First-principles data

When tetragonal KInSe₂ (space group I4/mcm) is calculated with LDA, the average volume per atom is 26.1 Å³/atom. In the lab, KInSe2 (C2/c) shows a volume of 31.17 Å³/atom (diffraction). When tetragonal NiCu₃ (space group P4/mmm) is calculated with WC, the D(E) averaged from about 0.2 eV below to about 0.2 eV above E_F is 0.556 states/eV per atom and the average electron speed at the Fermi level is 5.033 10⁵ m/s. We ran r²SCAN on L12 TiIr3 (space group Pm-3m) and found that its D(E) averaged from about 0.2 eV below to about 0.2 eV above E_F is 0.648 states/eV per atom and its average electron speed at the Fermi level is 4.949 10⁵ m/s. We ran GGA-PBEsol on rutile GeO2 (space group P42/mnm) (+0.5% biaxial strain in the (001) plane) and found that its a is 4.444 Å, its unit cell dimension c is 2.874 Å, its density is 6.122 g/cm3, its avg. NN distance r_NN is 1.882 Å, its minimum first-shell distance around O is 1.882 Å and its distance from O to its farthest first-shell neighbor is 1.927 Å. When unstrained GeO2 (rutile, P42/mnm) is measured, the density is 6.2777 g/cm³ (298 K, X-ray density). When unstrained GeO2 (tetragonal, P42/mnm) is measured, a = 4.396, c = 2.863 Å.